full-Heusler FeCo₂Ga, pressurized to 3 GPa; DFT (r2SCAN); magnetic moment 1.28 μB per atom; vs measured: FeCo2Ga (Fm-3m) at ambient pressure: saturation moment per atom = 1.292 μB
HfZr₂NiSi₄ in Pm, #6, under biaxial strain of -2.25% in the (010) plane; DFT (LDA); density of states within about 0.2 eV of the Fermi level 0.501 states/eV per atom
SnCd₄S₃Se₂ in C2/m, #12; DFT (r2SCAN); density 6.154 g/cm³; mean distance to the nearest neighbour 2.756 Å; lattice constant a 13.17 Å; lattice constant b 3.976 Å; lattice constant c 9.718 Å; β of the conventional cell 119.3 °
TiWAl₆ in C2/m, #12; DFT-PBEsol; volume 15.1 Å³ per atom
Ta3W3Mo2 in Immm, -2.4% uniaxial strain along [001]; DFT (r2SCAN); lattice constant a 3.222 Å; lattice constant b 4.605 Å; lattice constant c 17.66 Å; density 16.30 g/cm³; mean distance to the nearest neighbour 2.703 Å; shortest distance from Ta to its first shell of neighbours 2.739 Å
AlGaTe₂ in Cm, #8; HSE06+D3; lattice constant a 7.085 Å; lattice constant b 12.27 Å; lattice constant c 8.965 Å; density 4.664 g/cm³; mean distance to the nearest neighbour 2.564 Å; β of the conventional cell 105.3 °
TaSn₃Se₆Te₂ in P6̄m2, #187; OFR2 (remark: doubtful: it includes the strain energy of another functional's geometry); formation energy -0.20 eV per atom
CoAgAl in P3m1, #156; DFT-PBEsol; lattice constant a 2.755 Å; lattice constant c 12.94 Å; density 7.567 g/cm³; mean distance to the nearest neighbour 2.582 Å
CoAg₃Al₃ in R3m, #160; PBEsol+DMFT; largest lasting moment of a d shell in the paramagnet 0.584 μB; largest instantaneous moment of a d shell 1.492 μB; mass enhancement of the quasiparticles 1.673
C₅H₅Br₅ in P2₁/c, #14; PBEsol0; computed band gap 5.60 eV
Hf₃ZrIn₂C₂ in P3̄m1, #164, P3̄m1 ordered phase, 17% dissimilar pairs; DFT (r2SCAN); volume 17.7 Å³ per atom
VMoP₂ in P6̄m2, #187; PET-MAD-S 1.6 (machine-learned potential); formation energy -0.80 eV per atom
Cs₂KHS₂O₈ in C2/m, #12; r2SCAN+D3(BJ)-ATM; formation energy -1.90 eV per atom
Pb₂SeTe in P4/mmm, #123; DFT-PBEsol; energy relative to the Imma order 13.87 meV/atom
Ni₂Co₃Cu₃Al₂ in Pm, #6; EAM (force field); bulk modulus 97 GPa
K₅HCl₄ in R3̄m, #166; PET-MAD-S 1.6 (machine-learned potential); elastic constant C44 14.93 GPa; Poisson's ratio (Hill average) 0.240; longitudinal speed of sound in a polycrystal 4.120 km/s; transverse speed of sound in a polycrystal 2.410 km/s; elastic Debye temperature 257.2 K
Rb₂SeI₆ in Fm3̄m, #225; DFT-PBEsol (remark: doubtful); hole mass (harmonic mean over directions) 0.701 m_e
MnRu₃Al₂ in P4/mmm, #123; MACE-MPA-0 (machine-learned potential) (remark: not the ground state); formation energy -0.50 eV per atom
Ge₉Si in I4̄, #82; GFN1-xTB (tight binding); bulk modulus 68 GPa
TiPd₃ in Pmmn, #59, under biaxial strain of -1.5% in the (001) plane; DFT (r2SCAN); energy relative to the unstrained cell 6.518 meV/atom; mean in-plane stress, positive in tension -4.712 GPa
LiScHfCoCu₂Al₃ in Pm, #6; hybrid DFT (HSE06); volume 15.3 Å³ per atom
NiSiP₂ in P4̄m2, #115; DFT (r2SCAN); density of states within about 0.2 eV of the Fermi level 0.392 states/eV per atom; mean Fermi velocity 5.132 10⁵ m/s
CuAgGa₄As₂Te₄ in C222, #21, pressurized to 2 GPa; hybrid DFT (HSE06); volume 26.1 Å³ per atom
Pb₂BiNbO₆ in C2/m, #12; DFT-PBEsol (remark: without LO-TO splitting); highest zone-center phonon 719 cm⁻¹